Simulation summary

Compound	Symmetry	Case	experimental value	Functional	Remark	Result
Cd8S4TeSe3	P3m1	-	-	PET-OMAD-S (machine-learned potential)	-	VRH shear modulus G 14.98 GPa; Young's modulus E in the Hill approximation 41.07 GPa; stiffness matrix element C11 73.40 GPa; stiffness matrix element C12 45.12 GPa; stiffness matrix element C13 38.59 GPa; stiffness matrix element C33 85.51 GPa
B2 RuTi (110) surface	Pm-3m	6.5 Å film	-	GGA-PBE	-	work function φ 4.6 eV
trichromium silicide (110) surface	Fm-3m	4.0 Å film	-	r²SCAN	doubtful: it includes the strain energy of another functional's geometry	surface formation energy 2.2 J/m^2
C1 Hf4 N4 Ti1	Cm	C_{i}[0], 30-atom cell, from the pure elements	-	MACE-MPA-0 (machine-learned potential)	-	defect formation energy 3.9 eV
strontium calcium rhenium sulfide (Sr2CaReS6)	I4/m	-	-	PET-OMat-S (machine-learned potential)	-	formation enthalpy -1.2 eV/atom
intermetallic Al2Rh	P4/mmm	V_{Rh}[0], 24-atom cell	-	r²SCAN	-	average outward relaxation of the first-neighbor shell around the defect -0.028 angstrom; largest displacement of a host atom 0.079 angstrom
hafnium zirconium nitride (Hf2Zr2N3)	R3m	Zr_{Hf}[0] (site 1 of 2), 28-atom cell	-	GGA-PBEsol	doubtful	density of states N(E) averaged over approximately EF ± 0.4 eV 0.435 states/eV per atom
2H epsilon-gallium(II) selenide	-	ultrathin sheet, 2 layers	GaSe (P-6m2): ionisation energy = 5.4 eV (ultraviolet photoemission in ultrahigh vacuum)	PBE+D3(BJ)	-	IP 5.5 eV
CsCl-type CsAu	Pm-3m	(110) surface, 6.2 Å film	bulk CsAu (Pm-3m): optical gap = 2.6 eV (optical absorption)	GGA-PBE	-	calculated band gap 1.8 eV
Al6 As3 P1 Sb2	C2	-	-	GGA-PBEsol	-	density ρ 3.740 g/cc; ⟨dNN⟩ 2.474 angstrom; unit cell dimension a 5.808 angstrom; unit-cell edge length b 17.40 angstrom; c lattice constant 5.808 angstrom; conventional-cell β 90.02 deg
CoNiCu	C2/m	-	-	PET-OMat-S (machine-learned potential)	-	lowest Γ-point phonon frequency excluding acoustic modes (imaginary reported as negative) 105.9 1/cm
vanadium molybdenum nitride (VMoN2)	P-3m1	(10-10) facet, 9.6 Å film	-	r²SCAN	-	⟨dNN⟩ 2.033 angstrom; slab thickness between the outermost nuclei 8.526 angstrom; shortest nearest-neighbor distance 1.944 angstrom
Ta3SbN4O4	Cm	-	-	LAK	-	hole effective mass (harmonic mean over directions) 1.209 m₀
scandium aluminum indium oxide (ScAlIn2O6)	R3	-	-	MACE-MPA-0+D3(BJ) (machine-learned potential)	-	elastic-constant Debye temperature TD 561.0 K
yttrium scandium gallium nitride (Y2ScGaN4)	R3m	(11-20) facet, 8.2 Å film	-	GGA-PBEsol	-	calculated band gap 0.6 eV
gallium aluminum phosphide (GaAl2P3)	P3m1	(11-20) facet, 5.8 Å film	-	MS2	-	IP 5.8 eV
palladium nickel silicide (PdNiSi2)	Pmc21	Pd_{Ni}[0], 32-atom cell	-	GGA-PBE	-	density of states N(E) averaged over approximately EF ± 0.4 eV 0.285 states/eV per atom
Br2 Cl1 I1 Sr2	P3m1	-	-	WC	doubtful: it includes the strain energy of another functional's geometry	energy relative to the composition-weighted average of Sr2Br3I and Sr2Cl3I in their P-6m2 forms 9.328 meV per atom
Cu5SbAsO10	P1	-	-	MACE-MPA-0 (machine-learned potential)	-	average volume per atom 13 A^3/atom
rocksalt titanium monocarbide (110) surface	Fm-3m	10.7 Å film	-	GGA-PBEsol	-	density of states N(E) averaged over approximately EF ± 0.2 eV 0.355 states/eV per atom
lithium tetrafluoroaluminate	-	(110)-cut slab, about 9 Å thick, with Cl for the outermost F	-	GGA-PBE	-	E_vac − E_CBM 2.8 eV
lithium hydride	Fm-3m	-	-	B3LYP	-	calculated band gap 4.8 eV
Bi2 Sb2 Se5 Te1	-	ultrathin sheet	-	HSE06	-	IP 6.0 eV
Sn2SiC	R3m	(11-20) surface, 3.8 Å film	-	r²SCAN	-	IP 4.6 eV
hafnium tungsten carbide (Hf2W2C3)	R-3m	C_{Hf}[0], 28-atom cell, from the pure elements	-	r²SCAN	doubtful: it includes the strain energy of another functional's geometry	defect formation energy 1.5 eV
magnesium cadmium zinc telluride (MgCd3ZnTe5)	R3m	-	-	GGA-PBEsol	-	unit cell dimension a 4.521 angstrom; c lattice constant 55.53 angstrom; density ρ 5.397 g/cc; ⟨dNN⟩ 2.749 angstrom; shortest nearest-neighbor distance 2.633 angstrom
ZrTiN	Pmn21	(100) surface, 6.3 Å film	-	LDA	-	work function φ 3.3 eV
ordered Ge0.625Si0.375	P3m1	Kr_{i}[0], 32-atom cell, Si-rich	-	GGA-PBEsol	-	defect formation energy 4.8 eV
CsCl-type LaZn	-	-	-	GGA-PBEsol	-	density of states N(E) averaged over approximately EF ± 0.4 eV 0.988 states/eV per atom
BTO	Amm2	P_{O} (next to 2 Ti), 1 in 18	-	GGA-PBE	-	substitutional energy 6.6 eV
scandium ruthenium phosphide (ScRuP)	P-62m	V_{Ru}[0], 27-atom cell	-	GGA-PBEsol	-	density of states N(E) averaged over approximately EF ± 0.4 eV 0.361 states/eV per atom
ordered Ta0.5Nb0.5N (010) surface	Pmc21	17.2 Å film	-	GGA-PBE	-	work function φ 3.9 eV